With PET-OMat-S (machine-learned potential), we obtain for Mn2Fe2Pd5PtNi6 (Fmmm) an average volume per atom of 13.1 Å^3/atom. With DFT-r2SCAN, we obtain for Zr2GaN (R3m) an average volume per atom of 16.1 Å^3/atom. With DFT-PBEsol, we obtain for AuBr5CuIRb2 (Fmm2, #42) an average volume per atom of 31.3 Å^3/atom. With DFT-PBEsol, we obtain for Y3Sc2InN6 (Cmmm) an average volume per atom of 13.1 Å^3/atom. Calculations on PtSe4Te (P-1, #2) with r2SCAN+D3(BJ) yield an average volume per atom of 24.6 Å^3/atom. With PET-OMat-S (machine-learned potential), we obtain for Nb2Te3 (P21/m, #11) (remark: doubtful: it relaxed to a cell whose proportions differ from the given one's by over 8%) an average volume per atom of 27.1 Å^3/atom. With DFT-r2SCAN, we obtain for FeNi3Pd2Pt2 (P2/m, #10) an average volume per atom of 13.4 Å^3/atom. Measurements on MnZn (Pm-3m) find a volume of 14.47 Å³/atom (diffraction). With DFT-PBEsol, we obtain for MnZn (P4/mmm, #123) an average volume per atom of 12.7 Å^3/atom.